r²SCANh gives rock-salt SnTe (Fm-3m) a second-order elastic constant C$_{33}$ of 128 GPa, a second-order elastic constant C$_{44}$ of 18.1 GPa and a second-order elastic constant C$_{66}$ of 18.1 GPa. When it is measured, the C44 is 9.7 GPa (rock salt, 293 K).
RPBE predicts that α-quartz-type GaAsO4 (P3121) has a second-order elastic constant C$_{33}$ of 79.3 GPa, a second-order elastic constant C$_{44}$ of 30.6 GPa and a second-order elastic constant C$_{66}$ of 18.7 GPa. In experiments on GaAsO4 (P3121), the C33 is 103.5 GPa (single crystal, Brillouin spectroscopy), the C44 is 30.7 GPa (single crystal, Brillouin spectroscopy) and the C66 is 19.12 GPa (single crystal, Brillouin spectroscopy).
AM05 gives chalcopyrite CuGaSe2 (I-42d) a second-order elastic constant C$_{33}$ of 94.2 GPa, a second-order elastic constant C$_{44}$ of 42.5 GPa and a second-order elastic constant C$_{66}$ of 42.9 GPa.
r²SCAN+D4 predicts that 413 MAX phase Ti$_4$AlN$_3$ has a second-order elastic constant C$_{33}$ of 401 GPa, a second-order elastic constant C$_{44}$ of 174 GPa and a second-order elastic constant C$_{66}$ of 168 GPa.
revPBE+D3 gives cubic platinum diarsenide (Pa$\bar{3}$, no. 205) a second-order elastic constant C$_{33}$ of 333 GPa, a second-order elastic constant C$_{44}$ of 74.8 GPa and a second-order elastic constant C$_{66}$ of 74.8 GPa.
PBE+D3 predicts that zinc-blende GaAs (F-43m) has a second-order elastic constant C$_{33}$ of 107 GPa, a second-order elastic constant C$_{44}$ of 54.7 GPa and a second-order elastic constant C$_{66}$ of 54.7 GPa. In the lab, GaAs (F-43m) shows a C44 of 59 GPa (zincblende).
r²SCAN+rVV10 predicts that NaVSi2O6 (C2/c) has a second-order elastic constant C$_{33}$ of 290 GPa, a second-order elastic constant C$_{44}$ of 68.6 GPa and a second-order elastic constant C$_{66}$ of 102 GPa.
BEEF-vdW gives titanite-type CaSi$_2$O$_5$ a second-order elastic constant C$_{33}$ of 342 GPa, a second-order elastic constant C$_{44}$ of 29.4 GPa and a second-order elastic constant C$_{66}$ of 87.4 GPa.
r2SCAN meta-GGA predicts that nickel has a second-order elastic constant C$_{33}$ of 311 GPa, a second-order elastic constant C$_{44}$ of 147 GPa and a second-order elastic constant C$_{66}$ of 147 GPa. In the lab, it shows a C44 of 125 GPa (fcc).
LAK predicts that gallium(III) antimonide has a second-order elastic constant C$_{33}$ of 84.2 GPa, a second-order elastic constant C$_{44}$ of 45.1 GPa and a second-order elastic constant C$_{66}$ of 45.1 GPa. Experimentally, it has a C44 of 44.8 GPa (single crystal, 298 K, adiabatic).
vdW-DF2 gives CeRhIn5 (P4/mmm) a second-order elastic constant C$_{33}$ of 75.8 GPa, a second-order elastic constant C$_{44}$ of 24.2 GPa and a second-order elastic constant C$_{66}$ of 24.8 GPa. When CeRhIn5 (P4/mmm) is measured, the C33 is 141.4 GPa (tetragonal HoCoGa5 type, single crystal, 300 K, resonant ultrasound spectroscopy), the C44 is 43.4 GPa (tetragonal HoCoGa5 type, single crystal, 300 K, resonant ultrasound spectroscopy) and the C66 is 41.8 GPa (tetragonal HoCoGa5 type, single crystal, 300 K, resonant ultrasound spectroscopy).
PBE+D3 gives hauerite (MnS2) (Pa-3) a second-order elastic constant C$_{33}$ of 377 GPa, a second-order elastic constant C$_{44}$ of 83.2 GPa and a second-order elastic constant C$_{66}$ of 83.2 GPa.